DFT results

We ran hybrid DFT (HSE06) on Mn4AlC (I422) and found that its volume is 9.7 Å³/atom. When Cd1 Se1 Te1 Zn1 (#24) (at p = 8 GPa) is calculated with vdW-DF3-opt2, the volume is 25.3 Å³/atom. When S1 Se2 Te1 Zr2 (#6) (+1.6% uniaxial deformation along [001]) is calculated with rVV10, the volume is 27.4 Å³/atom. We ran rigid-ion Morse (force field) on Cu1 Gd1 O2 (#194) (-3% biaxial strain parallel to (0001)) (remark: doubtful: it relaxed to a cell whose proportions differ from the given one's by over 8%) and found that its volume is 15.1 Å³/atom. When C4 Si1 Ti1 W2 (#156) (+1% biaxial strain parallel to (0001)) is calculated with PET-MAD-S 1.6 (machine-learned potential), the volume is 12.3 Å³/atom. Experimentally, AlAs (F-43m) has a volume of 22.67 Å³/atom (diffraction). When aluminum arsenide (#205) is calculated with PET-MAD-S 1.6+D3(BJ) (machine-learned potential), the volume is 20.9 Å³/atom. We ran DFT (r2SCAN) on Cd1 S3 Zn2 (#9) and found that its volume is 21.3 Å³/atom. When Cs2SiS3 (C2/m) (-2.25% uniaxial strain along [010]) is calculated with SCAN+rVV10, the volume is 32.0 Å³/atom. We ran DFT (r2SCAN) on Ag1 Au1 In2 (#225) and found that its volume is 20.7 Å³/atom. We ran DFT (PBEsol) on VTaC2 (P4mm) and found that its volume is 10.0 Å³/atom. Experimentally, unstrained Mg2SiO4 (Fd-3m) has a volume of 9.36 Å³/atom (diffraction). When Mg2SiO4 (Fd-3m) (-1.2% biaxial strain in the (001) plane) is calculated with optB88-vdW, the volume is 9.5 Å³/atom. When As1 Bi3 Hg2 Sn2 (#5) is calculated with DFT (PBEsol), the volume is 33.3 Å³/atom. When ordered Ga0.25Al0.75N (#215) (+1.5% biaxial strain parallel to (001)) is calculated with vdW-DF2, the volume is 11.5 Å³/atom. We ran vdW-DF2 on ordered Sc0.5Al0.5N (#115) (at p = 2 GPa) and found that its volume is 13.0 Å³/atom. We ran r2SCAN+rVV10 on Nb6Cr (C2/m) and found that its volume is 17.0 Å³/atom. We ran revTPSS on MgFePt2 (P4/mmm) (-0.5% biaxial strain in the (001) plane) and found that its volume is 14.4 Å³/atom.